Computed values

PdPtIrSi3 (space group P4mm, no. 99), at a pressure of 20 GPa by rev-vdW-DF2 -> density of states within about 0.2 eV of the Fermi energy 0.486 states/eV per atom
Ti3Sc2N4 (space group P-3m1, no. 164), +2% biaxial strain in (0001), no Poisson relaxation by MACE-MPA-0 (machine-learned potential) -> E_strain 13.67 meV/atom, mean in-plane stress (negative in compression) 9.189 GPa
Bi2Sb4SeTe8 (space group Cm, no. 8), (001) biaxial strain, ε = +2.4% by HSE06+D3 -> distance from antimony to the furthest atom in its first coordination sphere 3.242 Å, perpendicular strain ε_⊥ along the (001) normal -2.740 %
Al2AgSe4 (space group P-42m, no. 111), keeping the AgAl2Te4 lattice by r²SCAN+D4 -> density of states within about 0.2 eV of the Fermi energy 0.890 states/eV per atom
L10 CoPt (space group P4/mmm), +1.5% biaxial strain in the (001) plane by PBEsol -> magnetic moment per atom 1.13 μB/atom; vs observed: unstrained CoPt (P4/mmm): net moment = 1.2 μB/atom
Mg5OSe4 (space group Immm) by TASK -> calculated energy gap 3.48 eV
Al6NiPtTi4 (space group Imm2, no. 44), (001) biaxial strain, ε = +1% by HSE06 -> mean atomic volume 15.2 Å³ per atom
Co3FeTi4 (space group I4/mmm, no. 139), I4/mmm atomic arrangement with 42% mixed pairs by PET-OMat-S (machine-learned potential) -> mean atomic volume 13.1 Å³ per atom
Cu7V (space group Fm-3m, no. 225) by HSE06 -> mean atomic volume 12.6 Å³ per atom
Co7Mn (space group I4/mmm, no. 139) by PET-OMat-S (machine-learned potential) -> mean atomic volume 11.2 Å³ per atom
In3Co4Mn (space group R-3m, no. 166), (0001) biaxial strain, ε = +0.5% by r²SCAN -> density of states within about 0.2 eV of the Fermi energy 0.891 states/eV per atom, near-E_F spin polarization -50.03 %, maximum site-projected spin moment 3.667 μB
NiCo6Ag (space group P4/mmm), at 9 GPa by r²SCAN -> mean atomic volume 11.1 Å³ per atom
BiTiCa2O6 (space group R3, no. 146) by MACE-MPA-0 (machine-learned potential) -> lowest zone-center optical phonon frequency (negative if imaginary) 139.1 cm⁻¹
Ga3ZnPt4Y2 (space group P-4m2, no. 115) by PBEsol+SOC -> density of states within about 0.2 eV of the Fermi energy 0.435 states/eV per atom
AgIr2Mg6 (space group P-3m1, no. 164) by MACE-MPA-0 (machine-learned potential) -> B_0 84 GPa
CrCu2SiSe4 (space group Pmn21, no. 31), (100) biaxial strain, ε = +3.6% by PBEsol -> mean atomic volume 21.6 Å³ per atom
Mg3Cd3S2Se4 (space group P3m1, no. 156), under uniaxial strain of -3% in the [11-20] direction by HSE06 -> unit-cell edge length a 4.233 Å, lattice constant c 20.67 Å, ρ 4.183 g/cm³, avg. NN distance r_NN 2.540 Å, d_min(Mg–first shell) 2.441 Å, distance from magnesium to the furthest atom in its first coordination sphere 2.578 Å
SbTe (space group Fm-3m) by LDA -> calculated energy gap 0.00 eV
Pb3NiEu (space group I4mm, no. 107) by PET-OMat-S (machine-learned potential) -> mean atomic volume 27.5 Å³ per atom
Hf3CaSr2O9 (space group Pm, no. 6) by PBEsol -> electron effective mass 0.70 m0
C22H24S2 (space group P-1, no. 2), at a pressure of 0.5 GPa by HSE06+D3 (remark: doubtful) -> hole conductivity effective mass (directional harmonic mean) 3.134 m0
Zn3Cd4S2Se5 (space group R3m, no. 160) by PET-OMat-S (machine-learned potential) -> lowest zone-center optical phonon frequency (negative if imaginary) -130.2 cm⁻¹
fcc Cu, under uniaxial strain of +3% in the [001] direction by HLE17 -> density of states within about 0.2 eV of the Fermi energy 0.252 states/eV per atom, average band velocity magnitude at E_F 13.12 10⁵ m/s
Al7Co5 (space group Amm2, no. 38), strained +3% in shear between [100] and [010] by GAM -> density of states within about 0.4 eV of the Fermi energy 0.852 states/eV per atom, near-E_F spin polarization -43.69 %, maximum site-projected spin moment 1.199 μB